- open-framework silicon (Si24): PBE cell volume per atom 22 Å^3/atom; vs expt.: Si (Fd-3m): volume = 20.02 Å³/atom (300 K, diffraction)
- (110)-oriented rock-salt potassium chloride surface (space group Fm-3m, #225), 8.8 Å slab: PBEsol E_vac − E_CBM 1.4 eV; vs expt.: KCl (Fm-3m): electron affinity = 0.6 eV (published photoelectric threshold minus luminescence-excitation gap)
- rock-salt magnesium oxide: HSE06@PBE calculated band gap 6.6 eV; vs expt.: band gap = 7.8 eV
- Au3 Cu1, (111) thin film, thickness of about 9 Å, with substitution of the outermost Au by Hg: PBE calculated band gap 0.0 eV
- ordered Ta0.5Nb0.5WS4 (space group P1, #1): r2SCAN+rVV10 (remark: doubtful: it includes the strain energy of another functional's geometry) ΔHf -1.1 eV per atom
- ordered Sb2Se1.5Te1.5 (space group P-1, #2), substitutional Sn on the Sb site (next to 2 Se and 4 Te), substitution level 1/12: PBE+D3(BJ) ΔE_sub -0.3 eV
- GeSi2 (space group C2/m), (100) surface, 17.5 Å film, hydrogen-capped: HSE06 E_vac − E_CBM 3.5 eV
- TaIrSi (space group Pnma): MACE-MPA-0 (machine-learned potential) ΔHf -0.8 eV per atom
- ordered W0.5Mo0.5S1.25Se0.75 (space group Cm, #8), ultrathin sheet, layer count 1: PBE+D3(BJ) cleavage energy 0.5 J m-2
- ZrO2 (space group Pca21), (100) surface, 7.9 Å film: PBE ionization potential 7.1 eV
- ordered LiBr0.25Cl0.75 (space group Pm-3m, #221): PET-MAD-S 1.6 (machine-learned potential) K0 34 GPa
- ordered InSe0.5S0.5 (space group R3m, #160), ultrathin sheet, 3 layers thick: LDA electron effective mass 0.15 m_e
- Ag2NiSn (space group P4/nmm), Cd substituting for Ag (13-fold site), 25% Cd: r2SCAN+rVV10 N(E) within ~0.4 eV of EF 0.381 states/eV per atom
- Al1 In1 O6 Sc1 Y1 (space group R3, #146): HSE06 (remark: doubtful: it includes the strain energy of another functional's geometry) ΔE_mix vs. R3 Sc2InAlO6 and R3 Y2InAlO6 19.14 meV atom⁻¹
- S4 Sn1 Zr1 (space group P2/m, #10), ultrathin sheet, 3 layers thick: PET-MAD-S 1.6+D3(BJ) (machine-learned potential) cleavage energy 0.3 J m-2
- Hf3Ta3BC5 (space group Cm): PBE N(E) within ~0.4 eV of EF 0.264 states/eV per atom
- Co2 Fe1 Ni2, (100) thin film, roughly 11 angstroms thick, using the ordered phase's crystallographic axes: r2SCAN N(E) within ~0.2 eV of EF 0.930 states/eV per atom, spin polarisation in the vicinity of the Fermi level -69.75 %, largest single-site spin moment (m_max) 2.943 Bohr magnetons
- wurtzite H4NF, neutral vacant H site (site 1 of 2), 36-atom cell, μi = μi(pure element): PBE+D3(BJ) (remark: doubtful: it includes the strain energy of another functional's geometry) energy of formation 3.1 eV
- (100)-oriented matlockite-type SrFCl surface (space group P4/nmm, #129), 4.2 Å slab: vdW-DF2 E_vac − E_CBM 2.1 eV
- Co1 Ni1 Pd1 Pt1 (space group Pmmm, #47), substitutional Al on the Ni site, doped with 12.5% aluminum: PBE N(E) within ~0.4 eV of EF 1.337 states/eV per atom, spin polarisation in the vicinity of the Fermi level -65.20 %, total spin magnetic moment of the cell 26.68 Bohr magnetons, largest single-site spin moment (m_max) 2.025 Bohr magnetons
- ordered PbS0.5Se0.5 (space group R-3m, #166): PBEsol ΔHf -0.5 eV per atom
- (100)-oriented orthorhombic copper germanium selenide surface, 4.0 Å slab: r2SCAN E_vac − E_CBM 4.2 eV
- AsPTe3, neutral Te vacancy (next to 3 P) in a sheet, 30-atom cell, from the pure elements: MACE-MPA-0 (machine-learned potential) energy of formation 0.5 eV
- LiInSe2 (space group Pna21), neutral Li-on-In antisite, 32-atom cell: PBE (remark: doubtful: the moment doesn't fit the electron count, so bands are partly filled on this k-mesh) total spin magnetic moment of the cell 1.242 Bohr magnetons, largest single-site spin moment (m_max) 0.107 Bohr magnetons
- low cristobalite (silica): r2SCAN+rVV10 cell volume per atom 13 Å^3/atom; vs expt.: volume = 14.27 Å³/atom (296 K, diffraction)
- In5GaP6 (space group P-4m2), neutral Ga-on-In antisite (site 1 of 3), 24-atom cell, from the pure elements: MACE-MPA-0+D3(BJ) (machine-learned potential) energy of formation -0.3 eV
- (100)-oriented ordered Ta0.5Nb0.5P surface (space group Imm2, #44), 8.3 Å slab: r2SCAN (remark: doubtful: it includes the strain energy of another functional's geometry) surface energy σ 2.9 J m-2
- (001)-oriented Ni1 Pd1 Si2 surface (space group P2_1/m, #11), 17.8 Å slab: r2SCAN workfunction 4.7 eV
- ordered Rb0.5Na0.5Ta2O6 (space group F-43m, #216): MACE-MPA-0 (machine-learned potential) ΔHf -2.6 eV per atom
- (001)-oriented rock-salt magnesium sulfide surface, 10.4 Å slab: BLYP ionization potential 5.2 eV
- (010)-oriented Al1 As3 Ga2 surface (space group Imm2, #44), 18.1 Å slab: PBE+rVV10L calculated smallest direct gap 1.163 eV
- Mg1 O3 Zn2 (space group Cmc2_1, #36): SevenNet-0 (machine-learned potential) ΔHf -1.9 eV per atom